Simulation summary

PBE predicts that neutral Fe_{Ni} in Fe2CoNiB4 (Pm, No. 6) (32-atom host supercell) has a mean outward displacement of first-shell atoms from the defect site of -0.023 Å and a maximum host-atom displacement of 0.048 Å.
LDA gives the (11-20) surface of CdZnSe2 (P3m1) (4.1 Å film) a surface energy per unit area of 0.36 J m⁻².
LDA gives the (100) surface of Hf3Ge2 (P4/mbm) (7.1 Å film) a calculated band gap of 0.00 eV. In experiments on bulk Hf3Ge2 (P4/mbm), the band gap is 0 eV (metallic, no gap).
r²SCAN gives a (110) slab of Si2SnGe (P4/mmm, No. 123) (thickness t = 10.9 Å) a vacuum work function of 4.56 eV.
PBE gives Zr5AsSb3 (P63/mcm, No. 193) an electronic DOS in a window of about ±0.4 eV centered on the Fermi energy of 0.530 states/eV per atom.
HSE06@PBE gives the (11-20) surface of TlInS2-II (R-3m) (5.8 Å film) a calculated smallest direct gap of 1.603 eV. As measured, bulk TlInS2 (layered, C2/c) has a smallest direct gap of 2.58 eV (10 K, absorption and reflection spectroscopy).
r²SCAN gives Ta3NbO10 (Pm, No. 6) an E_form of -2.93 eV per atom.
HSEsol predicts that W2MoSi6 (C222, No. 21) has a calculated band gap of 0.35 eV.
PBEsol gives a (100) slab of ScVB2 (Pmn21, No. 31) (thickness t = 6.1 Å) a vacuum work function of 3.68 eV.
PBEsol+D3 predicts that a (11-20) slab of Föppl-structure lithium peroxide (thickness t = 7.9 Å) has an ionization energy of 4.52 eV.
PBEsol gives GaBN2 (R3m) a unit-cell edge length a of 2.881 Å, a unit cell dimension c of 14.29 Å, a density ρ of 5.265 g/cm^3, an average nearest-neighbor distance of 1.649 Å and a Ga–neighbour distance averaged over the 4 closest atoms of 1.873 Å.
AM05 predicts that Cd2NF (R-3m, No. 166) has a bulk modulus B0 of 97 GPa.
r2SCAN+rVV10 gives Ge2SeTe (P21/m, No. 11) a calculated smallest direct gap of 0.336 eV.
LDA gives beta-Si3N4 (P63/m) a calculated largest Eg near the Fermi energy of 3.938 eV and a calculated HOMO-LUMO gap of 3.938 eV. Experiment gives Si3N4 (amorphous) a band gap of 5.0 eV (298 K).
PBE predicts that a (001) slab of MnGaGe (P4/nmm, No. 129) (thickness t = 17.6 Å) has an average nearest-neighbor distance of 2.579 Å, a distance between the top and bottom atomic planes of the slab of 15.70 Å and a minimum atomic pair distance r_min of 2.513 Å.
PBE predicts that a (001) slab of pyrite-type CdSe2 (thickness t = 10.1 Å) has a CBM depth below vacuum of 4.33 eV.
PBE+U gives CrMoO6 (Pm) a calculated band gap of 2.07 eV.
PBE gives InGaPAs (R3m, No. 160) a unit-cell edge length a of 4.141 Å and a unit cell dimension c of 20.28 Å.
RPBE predicts that Cd_{Li} in RbLi2H3 (P-3m1, No. 164) (1 of 8 replaced) has a calculated largest Eg near the Fermi energy of 1.882 eV and a calculated HOMO-LUMO gap of 0.000 eV.
PBEsol gives Se substituting for N (site 2 of 4) in Ga5AlN4As2 (P3m1) (1 in 12) a substitution energy of 0.55 eV.
PBEsol gives TiNb4AlC2 (P-6m2, No. 187) (remark: without LO-TO splitting) an ω_max(Γ) of 647 cm-1.
PBE gives a (0001) slab of hexagonal vanadium disilicide (thickness t = 6.4 Å) an electronic DOS in a window of about ±0.2 eV centered on the Fermi energy of 0.664 states/eV per atom, a spin polarisation in the vicinity of the Fermi level of -2.29 % and a largest on-site spin moment of 1.061 μ_B.
r²SCAN predicts that a (11-20) slab of Al5P3As2 (R3m, No. 160) (thickness t = 7.9 Å) has an ionization energy of 5.87 eV.
HSE06@PBE gives a (11-20) slab of LiNbO3-type lithium tantalate (thickness t = 10.4 Å) a CBM depth below vacuum of 2.57 eV.
GFN1-xTB (tight binding) predicts that SnSi3 (C2/m, No. 12) has a Debye temperature derived from elastic moduli of 370.6 K.
HSE06@PBE predicts that the (100) surface of perovskite BaZrS3 (Pnma) (7.1 Å film) has a calculated band gap of 2.81 eV. Measurements on bulk BaZrS3 (perovskite, Pnma) find a band gap of 1.73 eV (direct, UV-Vis and photoluminescence).
PBE0@PBE gives a (11-20) slab of K2Sn2AsSb (P3m1, No. 156) (thickness t = 4.3 Å) a calculated band gap of 1.86 eV.
PBE predicts that Mo2WAl (Imm2, No. 44) has an electronic DOS in a window of about ±0.4 eV centered on the Fermi energy of 0.706 states/eV per atom, an alloy formation enthalpy from the Immm parent compounds Mo3Al and W3Al of -9.618 meV atom⁻¹ and a frequency of the highest optical mode at Γ in the computed cell of 357.7 cm-1.
PET-OMAD-S (machine-learned potential) predicts that a (100) slab of YSc2InN4 (I-4m2, No. 119) (thickness t = 4.6 Å) has a surface energy per unit area of 0.98 J m⁻².
PBEsol gives a (10-10) slab of wurtzite magnesium oxide (P63mc, No. 186) (thickness t = 8.6 Å) an average nearest-neighbor distance of 1.921 Å, a distance between the top and bottom atomic planes of the slab of 6.536 Å and a minimum atomic pair distance r_min of 1.887 Å.
rVV10 predicts that neutral Ge_{Sb} (site 1 of 2) in GeSb2S4 (R3m, No. 160) (28-atom cell, μi = μi(pure element)) has a ΔEf of -0.11 eV.
PBE predicts that NbW2 (P-3m1, No. 164) has a unit-cell edge length a of 4.555 Å, a unit cell dimension c of 2.778 Å, a density ρ of 15.32 g/cm^3, an average nearest-neighbor distance of 2.778 Å and a W–neighbour distance averaged over the 8 closest atoms of 2.785 Å.